Compound; Symmetry; Case; Functional; Mean atomic volume [Å³/atom]; measured
Na2PtC6N6; P-31m; -; r2SCAN meta-GGA; 16.8; -
InSbS2; #123; -; HSE06 hybrid DFT; 22.9; -
Hg2ZnSSe2; #156; -; GGA-PBEsol; 20.5; -
C6H16O14; #2; -1.5% (001) biaxial strain; rVV10; 7.2; unstrained C6H16O14 (P-1): volume = 7.50 Å³/atom (295 K, diffraction)
BaSrZr2O6; Imm2; -2% uniaxial strain along [100]; GGA-PBEsol; 14.0; -
PdCaCl6; #166; -; PET-OMat-S+D3(BJ) (machine-learned potential); 28.2; -
NiBiO4; I41md; -; MACE-MPA-0 (machine-learned potential); 12.4; -
Sc2IrAgAl4; Amm2; -; GGA-PBEsol; 17.3; -
C5H4N2Se2; #11; -; rVV10; 12.0; -
C7H8P2O2; P-1; -; rVV10; 11.3; -
Pd4Ni; R-3m; spins alternating (11-20) planes; r2SCAN meta-GGA; 14.3; -
CuAu3Sc4; #123; -; vdW-DF3-opt1; 18.4; -
CO2; #136; under an applied pressure of 2 GPa; rev-vdW-DF2; 12.3; CO2 (Pa-3) at ambient pressure: volume = 14.82 Å³/atom (150 K, diffraction)
Cu2In2Te3S; C2; +2.4% uniaxial strain along [001]; PET-OMat-S (machine-learned potential); 28.7; -
Hf3Br2Cl4; #156; -0.75% (0001) biaxial strain; r²SCAN+D3(BJ); 21.9; -
VTlF8; #38; [001] axis strained uniaxially by +2%; CHGNet 0.3.0+D3(BJ) (machine-learned potential); 13.9; -
TiSTe; #10; -; rVV10; 23.8; -
Zn3Rh12Cr; #123; -; PET-OMat-S (machine-learned potential); 13.9; -
NpBr3; P63/m; +1.6% biaxial strain in the (0001) plane; r²SCAN-L; 30.7; unstrained NpBr3 (P63/m): volume = 29.73 Å³/atom (diffraction)
Ag3ScAs2O8; #12; +1.6% (100) biaxial strain; r2SCAN meta-GGA; 13.6; -
C12H14N4O6Zn; P-1; at 0.5 GPa; PET-OMAD-S+D3(BJ) (machine-learned potential); 8.8; C12H14N4O6Zn (P-1) at ambient pressure: volume = 9.92 Å³/atom (293 K, diffraction)
PtNi3Ba2P8; #115; -; GGA-PBEsol; 17.7; -
ordered SrCaSi0.5Ge0.5; #74; -; MACE-MPA-0 (machine-learned potential); 31.3; -
IrWO4; I41md; +1.6% uniaxial strain along [100]; CHGNet 0.3.0 (machine-learned potential); 11.7; -